Crystal	Space group	System	Functional	Remark	Highest Γ-point phonon frequency [cm⁻¹]	measured
In3GaPSb3	Pmm2	-	PET-OMAD-S (machine-learned potential)	without LO-TO splitting	279	-
Hf2SnO6	Immm	-	DFT-PBEsol	without LO-TO splitting	658	-
Y4InN5	Immm	-	PET-OMat-S (machine-learned potential)	without LO-TO splitting	547	-
CuInSSe	Pmm2	-2.25% [100] uniaxial strain, lateral dimensions fixed	MACE-MPA-0 (machine-learned potential)	without LO-TO splitting	274	-
Cd2AuAg	Fm-3m	with the lattice vectors of Mg2AuAg	DFT-PBE	without LO-TO splitting	137	-
GeSc2STe3	Imm2	-	SevenNet-0 (machine-learned potential)	doubtful: it relaxed to a cell whose proportions differ from the given one's by over 8%; without LO-TO splitting	292	-
GaS	-	nanosheet	PBE+D3	without LO-TO splitting	363	-
Na3PaF8	I4/mmm	+1.2% uniaxial strain along [001]	DFT-r2SCAN	without LO-TO splitting	540	-
1T-SnSe2	P-3m1	-	PBE+D3(BJ)	without LO-TO splitting	240	-
Sr2ZrTiO6	P4/mmm	at 15 GPa	PET-OMat-S (machine-learned potential)	without LO-TO splitting	897	-
c-BN	-	-	DFT (LDA)	without LO-TO splitting	1068	highest zone-centre phonon = 1056 cm⁻¹ (zinc blende (cubic), Raman scattering)
TiMo	Cmmm	-	AM05	without LO-TO splitting	240	-
WZ InP	-	+4.5% [0001] uniaxial strain, lateral dimensions fixed	PET-OMat-S (machine-learned potential)	without LO-TO splitting	285	InP (F-43m): highest zone-centre phonon = 304 cm⁻¹ (at room temperature, by Raman scattering, on a single crystal)
TiSiO4	F-43m	-	DFT-PBE	without LO-TO splitting	1053	-
CoSbS	P213	-	DFT-r2SCAN	without LO-TO splitting	355	-
In6GeS	P-6m2	-	MACE-MPA-0 (machine-learned potential)	without LO-TO splitting	248	-
AlIn2N3	P-3m1	-	LAK	without LO-TO splitting	632	-
SiO2	P3121	-	SevenNet-l3i5+D3(BJ) (machine-learned potential)	without LO-TO splitting	1123	highest zone-centre phonon = 1157 cm⁻¹ (1.5 K, infrared reflectivity fit)
zinc-blende CdTe	F-43m	under uniaxial strain of +1.2% in the [001] direction	PBE+D3(BJ)	without LO-TO splitting	143	unstrained CdTe (F-43m): highest zone-centre phonon = 141 cm⁻¹ (Raman scattering)
NaLiAu2Se2	P4mm	-	DFT-PBEsol	without LO-TO splitting	200	-
AgCuCl2	P3m1	-	GFN1-xTB (tight binding)	without LO-TO splitting	261	-
alumotantite (AlTaO4)	-	(010) biaxial strain, ε = +0.8%	DFT-PBEsol	without LO-TO splitting	840	-
hcp Ru	P63/mmc	-	DFT-PBE	without LO-TO splitting	253	-
ScGa2AlO6	R3	-	MACE-MPA-0+D3(BJ) (machine-learned potential)	without LO-TO splitting	677	-
cubic BaTiO3	Pm-3m	(001) biaxial strain, ε = -1.6%	PET-MAD-S 1.6 (machine-learned potential)	without LO-TO splitting	478	unstrained BaTiO3 (P4mm): highest zone-centre phonon = 515 cm⁻¹ (single crystal, Raman)
rutile VO2	P42/mnm	-	DFT-PBE	without LO-TO splitting	662	VO2 (low-temperature phase, P21/c): highest zone-centre phonon = 710 cm⁻¹ (infrared-active, E perpendicular to a_m, infrared spectroscopy)
Ti2SiGe	P2/m	-	PET-OMat-S (machine-learned potential)	without LO-TO splitting	354	-
hexagonal Na3Sb	P63/mmc	-0.8% biaxial strain in the (0001) plane	DFT-PBE	without LO-TO splitting	209	-
rock-salt HfN	Fm-3m	-	DFT-PBE	without LO-TO splitting	488	-
rock-salt TiC	Fm-3m	-	DFT-PBEsol	without LO-TO splitting	541	-
In2AlP2As	Cm	under uniaxial strain of +1% in the [010] direction	DFT-PBEsol	without LO-TO splitting	412	-
Cs3CdCl5	I4/mcm	-	SevenNet-l3i5+D3(BJ) (machine-learned potential)	without LO-TO splitting	267	-